Calculations on zirconium triselenide in P2$_1$/m, #11 with rev-vdW-DF2 yield an average volume per atom of 24 Å³ per atom. Experiment gives it a volume of 23.89 Å³/atom (diffraction).